First-principles data

Fe1 Mn1 (Pm3̄m) | GW (G0W0 from PBE) | theoretical E_g 0.00 eV
La2S3 (C2/m) | PBEsol | volume 30.6 Å^3/atom; vs expt.: La2S3 (Pnma): volume = 25.78 Å³/atom (diffraction)
Y2In2GaN5 (R-3m) | r2SCAN | lowest zone-center optical phonon frequency (negative if imaginary) 54.37 cm⁻¹
ordered Mo₀.₅W₀.₅O₂ (P4/mmm) | optB88-vdW (remark: doubtful: the cell and its end members may not have kept one structure) | ΔE_mix vs. Fm3̄m MoO₂ and Fm3̄m WO₂ 41.20 meV per atom
Be1 S1 (P3̄m1) | r²SCAN+D3(BJ) | theoretical minimum vertical band gap 5.221 eV
Al2 Cu2 Ni1 Rh1 Zr2 (P4̄m2) | PET-OMat-S (machine-learned potential) (remark: without LO-TO splitting) | highest phonon wavenumber at q = 0 (without LO–TO splitting) 279 cm⁻¹
Ag2 Au1 Mn1 S4 (I4̄2m), +0.5% (001) biaxial strain | PBEsol | D(E) averaged from about 0.2 eV below to about 0.2 eV above E_F 0.382 states/eV per atom | DOS spin polarization near E_F 65.75 % | largest local spin magnetic moment μ_spin 1.986 Bohr magnetons | strain-induced change in total energy 0.110 meV per atom | direction-averaged in-plane stress σ_ip (positive for tension) 0.203 GPa
Ba1 Ge1 Sn1 Zn2 (Imm2) | PET-MAD-S 1.6 (machine-learned potential) | volume 23.7 Å^3/atom
S2 Se3 Te1 Ti3 (P3m1) | PBEsol (remark: doubtful: it includes the strain energy of another functional's geometry) | formation energy from the elements -1.13 eV/atom
C2 Ti1 V2 (Immm) | SevenNet-l3i5 (machine-learned potential) | volume 11.1 Å^3/atom
SrRuO3 (I4/mcm), +0.5% biaxial strain in the (110) plane | PET-OMat-S (machine-learned potential) | strain-induced change in total energy 0.632 meV per atom | direction-averaged in-plane stress σ_ip (positive for tension) 1.626 GPa
Ba2SnGe (Amm2) | vdW-DF3-opt2 (remark: doubtful: it includes the strain energy of another functional's geometry) | formation energy from the elements -0.70 eV/atom
Cd1 Mg1 S1 Se2 Zn1 (C2) | optB88-vdW | average electron effective mass 0.14 m_0
Ag1 Ga1 S1 Te1 (I2₁2₁2₁) | r2SCAN | formation energy from the elements -0.46 eV/atom
Ca1 F1 H3 K2 (Immm) | HSE06 | cell length a 4.407 Å | lattice constant b 4.424 Å | c-axis length 14.08 Å | density 1.698 g/cc | mean NN distance 2.363 Å | shortest H–X distance (X in the first shell) 2.204 Å
C2 Hf1 Sn3 Zr4 (Fmmm) | MACE-MPA-0 (machine-learned potential) | polycrystalline shear modulus in the Voigt-Reuss-Hill approximation 36.12 GPa | E_VRH 96.30 GPa | polycrystalline Poisson's ratio ν (Hill average) 0.333 | speed of sound (longitudinal, polycrystalline) 4.319 km/s | aggregate shear-wave velocity V_S 2.161 km/s | elastic Debye temperature θ_D 266.6 K
Ir1 Nb1 Pb1 (F4̄3m) | optB88-vdW | formation energy from the elements -0.08 eV/atom
Ag2HgI4 (P-42m) | PET-MAD-S 1.6 (machine-learned potential) | formation energy from the elements -0.47 eV/atom
MgZn2SSe2 (Imm2) | HSE06 | theoretical E_g 2.87 eV
Mn2 Sn1 (I4/mmm) | PET-OMat-S (machine-learned potential) | volume 16.4 Å^3/atom; vs expt.: Mn2 Sn1 (P63/mmc): volume = 15.23 Å³/atom (diffraction)
Cl4 Pb1 (I4̄2m), under 4.5 GPa pressure | PBEsol+D3(BJ) (remark: without LO-TO splitting) | highest phonon wavenumber at q = 0 (without LO–TO splitting) 345 cm⁻¹
RbLi2AsBr6 (R-3) | LDA | average electron effective mass 1.12 m_0
Ir1 Mn1 Ni1 V1 (Pmmm) | MACE-MPA-0 (machine-learned potential) | K_0 206 GPa
Ga1 In2 Sb3 (P3m1) | MACE-MPA-0 (machine-learned potential) | elastic stiffness c44 16.64 GPa | polycrystalline Poisson's ratio ν (Hill average) 0.304 | H_V (empirical estimate) 2.938 GPa | speed of sound (longitudinal, polycrystalline) 3.576 km/s | aggregate shear-wave velocity V_S 1.897 km/s | elastic Debye temperature θ_D 194.8 K
In1 Pd2 Zr1 (P4/mmm) | PBEsol | volume 18.0 Å^3/atom
ordered CdS₀.₂₅Se₀.₇₅ (R3m) | PBEsol | lowest zone-center optical phonon frequency (negative if imaginary) 27.56 cm⁻¹ | mean κ_lat (T = 300 K) 6.790 W/(m K) | in-plane (⊥ c) lattice thermal conductivity at 300 K 6.823 W/(m K) | mean κ_lat of the monoisotopic crystal at T = 300 K 6.948 W/(m K)
Al3 Co3 Ta2 (C222) | PBEsol+SOC | D(E) averaged from about 0.4 eV below to about 0.4 eV above E_F 0.960 states/eV per atom | largest local spin magnetic moment μ_spin 0.514 Bohr magnetons | highest atom-resolved orbital moment m_L in absolute value 0.043 Bohr magnetons
F6 Li1 Ru1 (R3̄) | DD-PBE0 | largest local spin magnetic moment μ_spin 1.987 Bohr magnetons
ordered SrTe₀.₂₅Se₀.₇₅ (Pmmm) | r²SCANh+SOC | theoretical minimum vertical band gap 2.769 eV
Ga1 Nb1 Ru3 Ti1 (Amm2), uniaxially strained by +1.5% along [001] | r2SCAN | lowest zone-center optical phonon frequency (negative if imaginary) 123.1 cm⁻¹
Ge1 Pb1 Si2 Sn4 (Cm) | HSEsol | volume 29.0 Å^3/atom
C2 In1 Sc4 Si1 (P6̄m2) | PBEsol | theoretical E_g 0.00 eV